DFT results

Cr5LiSe8 (Cm); r²SCAN; nearest neighbours (Cr–Se) 2.47 Å; nearest neighbours (Li–Se) 2.67 Å
CoSc3C4 (Immm); r²SCAN; colour CIELAB (L*) 72; colour CIELAB (a*) 1; colour CIELAB (b*) 3; colour CIELAB (C*) 3
SnCuRu2Sc4 (R-3m); r²SCAN; wavelength (dip in reflectance) 420 nm; reflectance (dip in reflectance) 42 %
CaRb2H4 (I4/mmm); r²SCAN; elastic constant (C11) 42.2 GPa; elastic constant (C12) 7.7 GPa; elastic constant (C13) 8.4 GPa; elastic constant (C33) 36.7 GPa; elastic constant (C44) 10.5 GPa; elastic constant (C66) 14.7 GPa
CoHf2Ge2 (C2/m); r²SCAN; resistivity times mean free path along worst axis 32.3 ×10⁻¹⁶ Ω m²
Ni4MgCa2P3 (P-4m2); r²SCAN; states at the Fermi level 0.53 per eV per atom
Cu4MgSc3 (R-3m); r²SCAN; mean Bader charge (Sc) 1.50 e; mean Bader charge (Mg) 1.53 e; mean Bader charge (Cu) -1.51 e
C7H11NO8Sr (P-1); r2SCAN+rVV10; elastic constant (C44) 6.8 GPa; elastic constant (C55) 33.2 GPa; elastic constant (C66) 14.2 GPa; elastic constant (C14) 2.1 GPa; elastic constant (C15) -3.5 GPa; elastic constant (C16) 12.1 GPa
HfMnLi4O6 (C2); r2SCAN+U; energy above hull 31 meV/atom; density 5.36 g/cm³; formation energy with spin-orbit coupling -2.608 eV/atom
In4Ag2Ca (Pnma); r²SCAN; calculated band gap 0.0 eV
SrCaAl2Si2 (P-3m1); r²SCAN; bulk modulus 58 GPa
Ca8RhIn2 (C2/m); r²SCAN; interband ε2 (0.5 eV) 37; interband ε2 (0.75 eV) 33; interband ε2 (1 eV) 30; interband ε2 (1.25 eV) 25; interband ε2 (1.5 eV) 21; interband ε2 (2 eV) 13
In5Ni2Ba (Immm); r²SCAN; mean Bader charge (Ba) 1.23 e; mean Bader charge (Ni) -0.61 e; mean Bader charge (In) 0.00 e
Zn3Pt2Zr2 (C2/m); r²SCAN; interband ε2 (3 eV) 13; interband ε2 (5 eV) 10
SnPdMg4 (C2/c); r²SCAN; volume 22 Å³/atom
Pt5Mn2Ge (Pbam); r²SCAN; states at the Fermi level 0.15 per eV per atom
SnSrSe2F (P4/nmm); r²SCAN; plasma frequency 3.79 eV; rms Fermi velocity 9.66 ×10⁵ m/s; resistivity times mean free path 33.1 ×10⁻¹⁶ Ω m²; lowest plasma frequency 0.08 eV; highest plasma frequency 4.65 eV; resistivity times mean free path along best axis 22.0 ×10⁻¹⁶ Ω m²
CdNi4Dy (F-43m); r²SCAN; absorption of a small sphere in water (400 to 700 nm) 21 μm²/μm³; absorption of a small sphere in water (700 to 1350 nm) 3.9 μm²/μm³
zinc tin antimonide (P-4m2); r2SCAN+rVV10; shear modulus 26.9 GPa; Young's modulus 68.6 GPa; Poisson ratio 0.27; density 5.72 g/cm³; hydrostatic bulk modulus 50.5 GPa; universal anisotropy index 0.54; vs measured: ZnSnSb2 (I-42d): bulk modulus 52.6 GPa (polycrystal, from pulse-echo speeds of sound extrapolated to zero porosity); ZnSnSb2 (sphalerite, F-43m): density 5.67 g/cm³
Zn3Nb3C (Fd-3m); r²SCAN; colour CIELAB (L*) 77; colour CIELAB (a*) -1; colour CIELAB (b*) 5; colour CIELAB (C*) 5
GaRhMg3 (Pmmn); r²SCAN; width of hyperbolic range 0.00 eV; mean interband ε2 from 800 to 2500 nm 24
KBeSnCl5 (C2/c); r2SCAN+rVV10; energy of formation -1.6 eV/atom
VNiMg14O16 (P4/mmm); r2SCAN+U; largest spin moment within a sphere 2.19 μB
Pt2IrFe3 (P4/mmm); r²SCAN; net moment 0.0 μB/atom